First-principles data

When copper nickel vanadium oxide (CuNiV$_4$O$_{12}$) (No. 5) is calculated with HSE06, on the structure from r2SCAN+U, the high-frequency dielectric constant is 4.17.
When ErRh2B2C (No. 139) is calculated with GGA-PBEsol, the crystallographic density D$_x$ is 9.44 g/cc, the decomposition energy (negative if stable) is 34 meV per atom and the DOS at the Fermi level is 0.34 per eV per atom.
We ran r2SCAN+rVV10 on potassium rhodium arsenide (KRh$_2$As$_2$) (No. 139) and found that its formation enthalpy is -0.7 eV/atom.
When YVNi2Sn2 (R3m) is calculated with derived from AMSET without the carriers' screening of phonons (r2SCAN's bands fitted to HSE06's, with spin-orbit coupling), and from the phonons' Boltzmann equation (r2SCAN), the ZT_max (p-type, T = 600 K, κ$_{ph}$ scaled from 300 K) is 0.702.
We ran r²SCAN on tetragonal double perovskite Sr$_2$CaWO$_6$ and found that its formation enthalpy is -3.1 eV/atom.
When fergusonite yttrium niobate is calculated with MPB, on r2SCAN with the gap of HSE06, the smallest distance between the centers of two waveguides for 450 nm light is 676 nm.
We ran HSE on nickel orthotellurate (Ni$_3$TeO$_6$) (No. 146) and found that its thermal-conductivity-weighted median phonon mean free path at room temperature from HSE06 BTE calculations is 59.4 nm and its fraction of the scattering of heat-carrying phonons arising from four-phonon (4ph) processes in an HSE06 Boltzmann transport calculation at room temperature is 3.6 %.
When K2BaO2 (P-3m1) is calculated with DD-RSH-CAM with spin-orbit coupling, the theoretical energy band gap is 5.3 eV.
We ran Eliashberg theory (on r2SCAN's linear response, with PBEsol's spin-orbit correction) on Ta2V3Ge (P63/mmc) and found that its ξ$_0$ (clean limit, r2SCAN + any SOC correction) is 11 nm, its electron–phonon coupling constant times mean square phonon energy (r2SCAN, including any spin–orbit correction) is 468 meV² and its ω$_{ln}$ is 18.1 meV.
We ran ensemble Monte Carlo (on r2SCAN's valleys corrected by HSE06) on MgCdGe2P4 (I-4) and found that its electron drift velocity at 100 kV/cm is 0.68 10⁷ cm/s.
When ZnInAsTe (R3m) is calculated with HSEsol, the average volume per atom is 28 Å³ per atom.
When manganese dioxide (MnO$_2$) (No. 87) is calculated with HSE, the HSE06 I$_{IR}$ of the most intense line is 1499 km/mol per formula unit, the volume-normalised total infrared band strength at the HSE06 level is 113.59 km/mol per Å³, the relative contribution of the most intense peak to the total infrared intensity at the HSE06 level is 40 % and the maximum phonon frequency ω$_{max}$ at Γ (HSE06, no NAC) is 833 cm^-1. In the lab, MnO2 (lambda, delithiated spinel, Fd-3m) shows a highest zone-centre phonon of 640 cm⁻¹ (powder, ex situ Raman mapping).
When VPd6Al (P4/mmm) is calculated with GGA-PBEsol, the crystallographic density D$_x$ is 10.52 g/cc, the decomposition energy (negative if stable) is -3 meV per atom and the DOS at the Fermi level is 0.51 per eV per atom.
When magnesium mercury telluride (MgHg$_2$Te$_3$) (No. 9) is calculated with r²SCAN, the lattice thermal conductivity along the a axis at room temperature from the Boltzmann transport equation with r2SCAN is 0.58 W/(m K), the lattice thermal conductivity along the b axis at room temperature (BTE, r2SCAN) is 0.46 W/(m K), the c-axis lattice thermal conductivity at room temperature from the Boltzmann transport equation with r2SCAN is 0.62 W/(m K), the mean free path above which phonons carry half of the heat at room temperature (Boltzmann transport, r²SCAN) is 46.4 nm, the κ$_L$ (avg., isotopically pure, 300 K, r2SCAN-BTE) is 0.55 W/(m K) and the four-phonon contribution to the total scattering rate of heat-carrying phonons at room temperature (BTE, r2SCAN) is 30.7 %.
We ran HSE on Zn$_2$WO$_4$(SeO$_3$) (No. 4) and found that its formation enthalpy is -1.6 eV/atom.
When yttrium germanide (Y$_5$Ge$_4$) (No. 64) is calculated with r²SCAN, the r2SCAN plasma frequency is 2.23 eV, the line resistivity at 8 nm linewidth and 300 K (square cross-section, r2SCAN) is 98.4 μΩ cm, the phonon contribution to the resistivity at 77 K (Ziman formula, r2SCAN meta-GGA) is 20.01 μΩ cm, the Drude momentum relaxation time at room temperature calculated with r²SCAN is 9.0 fs, the phonon-limited (1/ρ)(dρ/dT) at room temperature from r2SCAN is 0.352 % per K and the ratio of the largest to the smallest principal resistivity is 14.37.